At the MS2 level, the Al₄As₂GaP₃(100) surface (#44) (7.9 Å thick film) shows a theoretical minimum direct band gap of 1.686 eV.

At the HSE06@PBE level, the (11-20) surface of ferroelectric LiNbO3 (R3c) (5.1 Å film) shows a theoretical minimum direct band gap of 5.506 eV. In the lab, bulk LiNbO3 (R3c) shows a smallest direct gap of 4.12 eV (optical absorption).

According to HSE06@PBE, rhombohedral FLaO has a theoretical minimum direct band gap of 6.499 eV.

According to HSE06@PBE, the Li₆O₆Te(101̄1) surface (#148) (10.0 Å thick film) has a theoretical minimum direct band gap of 4.386 eV.

According to PBEsol, Cl₂ITl₃ (#187) has a theoretical minimum direct band gap of 1.974 eV.

According to GLLB-SC, the AsCd(010) surface (#61) (3.9 Å thick film) has a theoretical minimum direct band gap of 1.808 eV.

According to PBEsol, zinc-blende SiSn has a theoretical minimum direct band gap of 0.631 eV.

At the WC level, the As₂In₃N(100) surface (#44) (4.0 Å thick film) shows a theoretical minimum direct band gap of 1.852 eV.

According to HSE06, Ge₂SbScSe₅ (#156) has a theoretical minimum direct band gap of 0.924 eV.

At the revPBE level, the (010) surface of β-Ag2Te (P21/c) (4.4 Å film) shows a theoretical minimum direct band gap of 0.454 eV.

According to HSEsol, the black orthorhombic CsI₃Pb(010) surface (7.3 Å thick film) has a theoretical minimum direct band gap of 3.538 eV.

According to PBE, the P₄Sr₃(010) surface (#43) (4.3 Å thick film) has a theoretical minimum direct band gap of 1.360 eV.

According to PBE0@PBE, the rock-salt BrRb(110) surface (14.9 Å thick film) has a theoretical minimum direct band gap of 5.622 eV. Measurements on bulk BrRb (NaCl structure, Fm-3m) find a band gap of 7.51 eV.

According to r²SCAN, GeSSe (#156) has a theoretical minimum direct band gap of 1.028 eV.

According to HSE06, the SeSn₃Te₂(101̄0) surface (#164) (15.1 Å thick film) has a theoretical minimum direct band gap of 0.333 eV.

According to revPBE+D3(BJ), the (010) surface of RbBSe3 (P21/c) (12.3 Å film) has a theoretical minimum direct band gap of 1.845 eV.